With DD-r²SCANH with spin-orbit coupling, we obtain for orthorhombic Cs₂PtP₂ (Cmcm) a calculated band gap of 1.91 eV. With hybrid DFT (HSE06), we obtain for rhombohedral Sr₃B₂Se₆ (R3̄c) a calculated band gap of 2.99 eV. Calculations on Sr2AtIF2 (P4mm) with r²SCAN+rVV10 yield a calculated band gap of 4.29 eV. Calculations on monoclinic CsNbMoO₆ (Cc) with DD-r²SCANH with spin-orbit coupling yield a calculated band gap of 4.81 eV. Calculations on hexagonal LiThGeH (P6̄m2) with DFT (r2SCAN) yield a calculated band gap of 0.29 eV. With DFT (r2SCAN), we obtain for hexagonal LuPO₄ (lutetium phosphate) (P6₂22) a calculated band gap of 6.07 eV. Measurements on LuPO4 (I41/amd) find a band gap of 8.27 eV (approximate value). Calculations on Zn4SI6 (F-43m) with hybrid DFT (HSE06) yield a calculated band gap of 3.03 eV. Calculations on orthorhombic Cd₃SnP₂S₂ (Pmc2₁) with hybrid DFT (HSE06) yield a calculated band gap of 1.20 eV. Calculations on rhombohedral Li₃LuF₆ (R3) with r²SCAN+rVV10 yield a calculated band gap of 7.63 eV. Calculations on ZnBeF4 (Cmcm) with hybrid DFT (HSE06) yield a calculated band gap of 7.62 eV. With r²SCAN+rVV10, we obtain for monoclinic CsNaPdP₂ (C2/m) a calculated band gap of 1.33 eV. Calculations on triclinic NbMoO₅(OH) (P1) with hybrid DFT (HSE06) yield a calculated band gap of 3.41 eV. Calculations on monoclinic LaCd₂I₇ (C2/m) with HSE06+D3 yield a calculated band gap of 2.66 eV. With DFT (r2SCAN), we obtain for orthorhombic MoMnP (Pnma) a calculated band gap of 0.00 eV. Calculations on orthorhombic KCuThTe₃ (Cmcm) with hybrid DFT (HSE06) yield a calculated band gap of 1.69 eV. With DFT (r2SCAN), we obtain for tetragonal K₂PdBr₄ (potassium tetrabromopalladate(II)) (P4/mmm) a calculated band gap of 1.43 eV. In the lab, K2PdBr4 (P4/mmm) shows an optical gap of 1.82 eV (single crystal, 8 K, optical absorption). Calculations on TbTaO4 (P2/c) with DFT (r2SCAN) (remark: 4f levels left out) yield a calculated band gap of 4.56 eV. In the lab, TbTaO4 (C2/c) shows a band gap of 4.0 eV (optical transmittance). With DFT (r2SCAN), we obtain for Sc2Ir3AgCd2 (P4/mmm) a calculated band gap of 0.00 eV. Calculations on Tb5O4I3Cl4 (R-3) with r²SCAN+rVV10 (remark: 4f levels left out) yield a calculated band gap of 3.30 eV. With DFT (r2SCAN), we obtain for hexagonal Pt₂ZrSn (P6₃/mmc) a calculated band gap of 0.00 eV. Calculations on cubic K₂HfF₆ (potassium hexafluorohafnate) (Fm3̄m) with hybrid DFT (HSE06) yield a calculated band gap of 9.03 eV. Calculations on orthorhombic perovskite strontium stannate (Pnma) with DD-r²SCANH with spin-orbit coupling yield a calculated band gap of 4.73 eV. Experiment gives SrSnO3 (Pnma) an optical gap of 4.06 eV (perovskite). With r²SCAN+rVV10, we obtain for hexagonal ZnHfN₂ (P6₃mc) a calculated band gap of 2.41 eV. With DFT (r2SCAN), we obtain for BaAu4Cd2 (I4/mcm) a calculated band gap of 0.00 eV.